Within SevenNet-l3i5 (machine-learned potential), a neutral vacancy on the zirconium sublattice in monoclinic C3 Hf2 Zr1 (C2/m, no. 12) (pure-element reservoirs, 24-atom supercell) is found to have a formation energy of 7.99 eV. Neutral magnesium on the nickel site in cubic Al1 Mg1 Ni1 Ru1 (F4̄3m, no. 216) (pure-element reservoirs, 32-atom supercell) was studied in mBEEF (remark: doubtful: it includes the strain energy of another functional's geometry), where its formation energy equals 1.15 eV. tetragonal Cs3 O4 Pt1 (I4/mmm, no. 139) was studied in MACE-MPA-0 (machine-learned potential), where its bulk modulus B equals 33 GPa. Within OFR2, bismuth at the silicon position in wurtz-stannite Ag₂CdSiS₄ (1 of 4 replaced) is found to have a calculated widest band gap in the vicinity of the Fermi level of 1.002 eV and a calculated HOMO-LUMO energy gap ΔE_HL of 0.053 eV. Experiment gives undoped Ag2CdSiS4 (Pmn21) a band gap of 2.56 eV (powder, diffuse reflectance). Within r2SCAN meta-GGA, bromine at the sulfur position (site 1 of 3) in orthorhombic germanium disulfide (GeS₂) (Fdd2, no. 43) (1 of 24 replaced) is found to have a lattice constant a of 11.84 Å, a lattice parameter b of 23.04 Å, a length of lattice vector c of 7.073 Å, an average distance from the dopant site to its 2 nearest neighbors of 2.760 Å and a per-atom volume change ΔV/V_0 of -4.290 %. Within DFT (PBEsol), the (100) surface plane of orthorhombic Hf1 P1 Te1 (Immm, no. 71) (10.8 Å thick) is found to have an E_surf of 1.34 J/m². Mercury at the cadmium position (site 3 of 3) in monoclinic ordered Cd₀.₆Zn₀.₄S₀.₆Te₀.₄ (Cm, no. 8) (1 of 9 replaced) was studied in SOGGA, where its substitutional energy equals 0.71 eV. Within optB88-vdW, a free-standing 2D crystal of rhombohedral Pt1 S1 Se1 (R3̄m, no. 166) (2L) is found to have an ionisation energy of 6.15 eV. Within HSE06+D3, CuAlTe2 (Pm) (remark: doubtful) is found to have a calculated minimum direct band gap of 1.437 eV. Experimentally, CuAlTe2 (I-42d) has a band gap of 2.06 eV (approximate). A neutral vacancy on the silicon sublattice (7-fold site) in hexagonal Si3 Ti2 (P6₃/mmc, no. 194) (supercell of 40 atoms, under silicon-rich conditions) was studied in mBEEF (remark: doubtful: it includes the strain energy of another functional's geometry), where its formation energy equals 2.25 eV. Within DFT (PBEsol), orthorhombic N1 Sc3 Zn1 (Cmcm, no. 63) is found to have a lowest zone-center optical phonon frequency (negative if imaginary) of 98.07 1/cm. tetragonal Ge1 Mn2 Ni1 (P4/mmm, no. 123) was studied in BEEF-vdW, where its electronic DOS in a window of about ±0.4 eV centered on the Fermi energy equals 0.925 states/eV per atom, its degree of spin polarisation around E_F equals -34.89 % and its maximum site-projected spin moment equals 2.881 μ_B. A neutral Li vacancy (site 2 of 6) in Li6CuB4O10 (P1) (42-atom cell) was studied in DFT (PBEsol), where its total magnetization of the cell equals 1 μ_B and its maximum site-projected spin moment equals 0.461 μ_B. Within HSE06 hybrid DFT, trigonal ordered Ga₀.₅Al₀.₅As (P3m1, no. 156) is found to have a calculated widest band gap in the vicinity of the Fermi level of 1.706 eV and a calculated HOMO-LUMO energy gap ΔE_HL of 1.706 eV. Within r2SCAN meta-GGA, a neutral vacancy on the germanium sublattice (site 1 of 4) in tetragonal ordered Ge₀.₈₇₅Si₀.₁₂₅ (P4̄m2, no. 115) (supercell of 32 atoms, under silicon-rich conditions) (remark: doubtful) is found to have a formation energy of 3.18 eV. A (11-20) film of La2Zr3Zn2 (about 8 Å thick (on the ordered crystal's own axes)) was studied in BEEF-vdW, where its WF equals 3.52 eV. Within r2SCAN meta-GGA, the (112̄0) surface plane of rhombohedral ordered In₀.₂₅Al₀.₇₅As₀.₅Sb₀.₅ (R3m, no. 160) (4.3 Å thick) is found to have an ionisation energy of 5.51 eV. Within vdW-DF2, orthorhombic Pd5 Pt3 Ru1 (Imm2, no. 44) (remark: doubtful) is found to have an electronic DOS in a window of about ±0.4 eV centered on the Fermi energy of 1.506 states/eV per atom, a maximum site-projected spin moment of 1.990 μ_B and a formation energy referenced to the I4/mmm phases of RuPt₈ and RuPd₈ of -23.37 meV/atom. Within r2SCAN+rVV10, neutral lithium in an interstitial position in monoclinic Cr2 O8 Rb1 Sc1 (C2/m, no. 12) (cell size N_atoms = 36) is found to have a total magnetization of the cell of 1 μ_B and a maximum site-projected spin moment of 0.765 μ_B. The (100) surface plane of orthorhombic Al2 Cu1 Pd6 (Fmmm, no. 69) (4.0 Å thick) was studied in DFT (PBEsol), where its WF equals 5.10 eV. Within GW (G0W0@r2SCAN), demicheleite-(Cl) (BiSCl) (Pnma) is found to have a calculated widest band gap in the vicinity of the Fermi level of 2.715 eV and a calculated HOMO-LUMO energy gap ΔE_HL of 2.715 eV. As measured, it has a band gap of 1.89 eV (SbSI type). Within HSE06 hybrid DFT, the (11-20) surface of RaGaAs (P3m1) (13.1 Å film) is found to have a calculated electronic band gap of 0.40 eV. The (001) surface plane of monoclinic S2 Se2 Y3 (C2/m, no. 12) (20.4 Å thick) was studied in BEEF-vdW, where its WF equals 4.04 eV. Within r2SCAN meta-GGA, the (100) surface plane of tetragonal lithium hexafluoroplatinate(IV) (Li₂PtF₆) (P4₂/mnm, no. 136) (7.0 Å thick) (remark: doubtful: the gap is so narrow that the bands may be crossed or inverted) is found to have a calculated minimum direct band gap of 0.044 eV.